Simulation summary

Task: estimate the SevenNet-0 (machine-learned potential) result for fergusonite lanthanum orthoniobate [C2/c, No. 15] (ε_[001] = +1.6%, uniaxial).
Answer: V/N 15 Å³ per atom
Experiment gives unstrained LaNbO4 (C2/c) a volume of 13.95 Å³/atom (diffraction).

Q: What does DFT-LDA give for YSbO2S [P3m1]?
A: The V/N is 16 Å³ per atom.

Q: What does DFT-LDA give for hexagonal TiCoSi [P-62m, No. 189] (ε_[11-20] = -1.2%, uniaxial)?
A: The V/N is 12 Å³ per atom.

Q: What does PET-OMAD-S (machine-learned potential) give for monoclinic ordered W0.8Mo0.2 [C2/m, No. 12]?
A: The V/N is 16 Å³ per atom.

Task: estimate the r²SCAN result for rhombohedral PbGeSi3 [R3m, No. 160].
Answer: V/N 24 Å³ per atom

Task: estimate the r²SCAN+D3(BJ)-ATM result for tetragonal K5RbOTe2 [I4mm, No. 107].
Answer: V/N 33 Å³ per atom

Task: estimate the r²SCAN+SOC result for orthorhombic Y2AlSi2 [Immm, No. 71].
Answer: V/N 20 Å³ per atom
When it is measured, the volume is 20.17 Å³/atom (diffraction).

Task: estimate the r²SCAN+SOC result for Ti4CN3 [Pmmm].
Answer: V/N 10 Å³ per atom

Q: What does HSE give for orthorhombic Mo2CuNi [Pmm2, No. 25]?
A: The V/N is 13 Å³ per atom.

Q: What does GGA-PBEsol give for Ca4AsPF2 [Pmm2]?
A: The V/N is 21 Å³ per atom.

Q: What does PET-OMat-S (machine-learned potential) give for V4SiC2S [P-6m2]?
A: The V/N is 11 Å³ per atom.

Task: estimate the HISS result for MoW3O12 [Pm].
Answer: V/N 14 Å³ per atom